Calculations on ScAsO4 [I-4] with PBE yield a cell volume per atom of 23 Å³/atom.
Calculations on NiCo$_2$IrSi$_8$ [P4/mmm, No. 123] (at 4 gigapascals) with PET-MAD-S 1.6 (machine-learned potential) yield a cell volume per atom of 13 Å³/atom.
Calculations on Ag$_2$Sc [I4/mmm, No. 139] with LDA yield a cell volume per atom of 17 Å³/atom.
With PBE, we obtain for Ni9Al3C [P4/mmm] (+2.4% biaxial strain in the (001) plane) a cell volume per atom of 11 Å³/atom.
Calculations on HfMoCN [P-6] (at 4 GPa) with PW91 yield a cell volume per atom of 12 Å³/atom.
With PBE+D3(BJ), we obtain for CuSbCl2I2 [P3m1] (at 2 GPa) a cell volume per atom of 26 Å³/atom.
With PET-OMat-S (machine-learned potential), we obtain for SnGeSb$_4$Se$_8$ [P2/m, No. 10] a cell volume per atom of 26 Å³/atom.
Calculations on Zr$_5$C$_2$N$_3$ [R-3m, No. 166] (biaxial ε$_∥$ = -1.5%, (0001) plane) with PBEsol yield a cell volume per atom of 12 Å³/atom.
Calculations on Sn$_2$NiSb$_2$ [P-3m1, No. 164] (at 2 gigapascals) with PBE yield a cell volume per atom of 24 Å³/atom.
Calculations on Ga$_2$In$_2$AsSb$_3$ [R3m, No. 160] with PET-OMAD-S (machine-learned potential) yield a cell volume per atom of 30 Å³/atom.
With r2SCAN, we obtain for alpha-Sn [Fd-3m] a cell volume per atom of 35 Å³/atom. In the lab, Sn (Fd-3m) shows a volume of 34.19 Å³/atom (diffraction).
With PET-MAD-S 1.6 (machine-learned potential), we obtain for SnGeTiSiO$_8$ [I-4m2, No. 119] (at 10 gigapascals) a cell volume per atom of 10 Å³/atom.
With r2SCAN, we obtain for ZrHfS$_4$ [P-4m2, No. 115] a cell volume per atom of 21 Å³/atom.
With AM05, we obtain for Cd$_3$Na$_2$Te$_4$ [P-43m, No. 215] a cell volume per atom of 34 Å³/atom.
Calculations on Bi$_4$Pd$_4$CaBa [I4/mmm, No. 139] with r2SCAN yield a cell volume per atom of 27 Å³/atom.
With PBEsol, we obtain for LiTlI$_2$ [P4/mmm, No. 123] a cell volume per atom of 32 Å³/atom.
With MACE-MPA-0 (machine-learned potential), we obtain for Ag$_3$Li$_3$PAs [P3m1, No. 156] (at 10 gigapascals) a cell volume per atom of 15 Å³/atom.
Calculations on wurtzite CdO [P6$_3$mc, No. 186] with r2SCAN yield a cell volume per atom of 16 Å³/atom. As measured, CdO (Fm-3m) has a volume of 12.95 Å³/atom (diffraction).
With PBEsol, we obtain for AlYO$_3$ [R-3c, No. 167] (uniaxial strain ∥ [0001]: +1.5%) a cell volume per atom of 10 Å³/atom. Experimentally, unstrained AlYO3 (P63/mmc) has a volume of 12.34 Å³/atom (diffraction).
Calculations on fluorite ThO$_2$ (biaxial ε$_∥$ = +2%, (001) plane) with PBEsol+D3(BJ)-ATM yield a cell volume per atom of 15 Å³/atom. In experiments on unstrained ThO2 (Fm-3m), the volume is 14.63 Å³/atom (diffraction).
Calculations on α-SnCN2H5I3 [Amm2] (+3% uniaxial strain along [010]) with r2SCAN yield a cell volume per atom of 22 Å³/atom. In experiments on unstrained SnCN2H5I3 (Amm2), the volume is 21.13 Å³/atom (340 K, diffraction).
Calculations on CdHgTe2 [R3m] (-1.5% uniaxial strain along [1-100]) with LDA yield a cell volume per atom of 34 Å³/atom.
With SevenNet-0 (machine-learned potential), we obtain for SnTiPb$_2$O$_6$ [P4/mmm, No. 123] a cell volume per atom of 13 Å³/atom.
Calculations on Hf2Zr4CB5 [P3m1] (-3% uniaxial strain along [0001]) with PBEsol yield a cell volume per atom of 14 Å³/atom.